Computed values

ZrTi2AgIn2 (I4/mmm)
functional: DFT-PBEsol
remark: without LO-TO splitting
highest Γ-point phonon frequency: 249 cm⁻¹

InGaAl2O6 (R3m)
functional: DFT-r2SCAN
ΔE_f: -2.51 eV atom⁻¹

Sr2CaSe3 (P-3m1)
functional: DFT-PBEsol
low-frequency dielectric constant: 11.7

LaCoPoO6 (P312)
functional: PET-MAD-S 1.6 (machine-learned potential)
average volume per atom: 13.6 Å³/atom

ordered Mg0.5Zn0.5O (I4_1/amd), at p = 7.5 GPa
functional: DFT-HSE06
computed smallest valence-to-conduction band gap at the same k-point: 5.217 eV
experimental value: Mg0.5Zn0.5O (alloy, P63mc): band gap 4.5 eV (film)

SnSi7 (P3m1), -2.4% uniaxial strain along [1-100]
functional: GFN1-xTB (tight binding)
computed band gap: 0.00 eV

Hf2WSe4Te2 (P3m1)
functional: rVV10
compression modulus: 35 GPa

WRuIrRh (Pmmm)
functional: RPA@r2SCAN
ΔE_f: -0.23 eV atom⁻¹

aluminium vanadate (F-43m), (001) biaxial strain, ε = +1%
functional: DFT-HSE06
density ρ: 1.886 g/cc
average nearest-neighbor distance: 1.698 Å
shortest bond length from V to its first coordination sphere: 1.688 Å
maximum distance from V to its first-shell neighbors: 1.688 Å
strain perpendicular to the (001) plane: -1.517 %

ordered PbCdS1.5Te0.5 (Pm), +3% uniaxial deformation along [010]
functional: HISS
computed band gap: 1.97 eV

TiZr2S2Se4 (C2/m), (010) biaxial strain, ε = +1.5%
functional: HSE06+D3(BJ)
computed band gap: 0.84 eV

TaNbV2C3 (R3m)
functional: DFT-r2SCAN
ΔE_f: -0.56 eV atom⁻¹

Ti2Rh (I4/mmm), -2% uniaxial deformation along [001]
functional: DFT-r2SCAN
min. optical phonon freq. at Γ (imag. as negative): 176.5 cm⁻¹

calcium peroxide (Pna2_1)
functional: DFT-HSE06
computed band gap: 5.94 eV

ordered In0.2Ga0.8Sb0.6P0.4 (Imm2)
functional: DFT-PBEsol
compression modulus: 59 GPa

In5NP3As (Imm2), -2% uniaxial deformation along [100]
functional: SevenNet-l3i5 (machine-learned potential)
min. optical phonon freq. at Γ (imag. as negative): 50.74 cm⁻¹